Calculations on tetragonal BaSrMnZn2As2O2 (space group #107) with r2SCAN meta-GGA yield an average volume per atom of 18.6 A^3/atom.

Calculations on trigonal Al3Ga3Sb4As2 (space group #156) with SG4 yield an average volume per atom of 26.7 A^3/atom.

With DFT-LDA, we obtain for tetragonal AgAl3Bi2Se2 (space group #115) (under an applied pressure of 2 GPa) an average volume per atom of 26.2 A^3/atom.

Calculations on monoclinic In4PbGe3Te4 (space group #6) (biaxially strained by +2.25% in the (001) plane) with r2SCAN+D3(BJ) yield an average volume per atom of 33.8 A^3/atom.

Calculations on tetragonal Sc4CoCu3 (space group #123) (biaxially strained by -1.2% in the (001) plane) with r2SCAN meta-GGA yield an average volume per atom of 16.5 A^3/atom.

Calculations on monoclinic PdTeO3 (space group #11) (biaxially strained by +2% in the (001) plane) with r2SCAN+rVV10 yield an average volume per atom of 15.4 A^3/atom.

With r2SCAN meta-GGA, we obtain for monoclinic BaHfS4 (space group #15) an average volume per atom of 29.9 A^3/atom.

With vdW-DF2, we obtain for rhombohedral lead metastannate (PbSnO3) (space group #148) (under an applied pressure of 10 GPa) (remark: doubtful: it relaxed to a cell whose proportions differ from the given one's by over 8%) an average volume per atom of 15.3 A^3/atom. Experiment gives PbSnO3 (Fd-3m) at ambient pressure a volume of 15.39 Å³/atom (diffraction).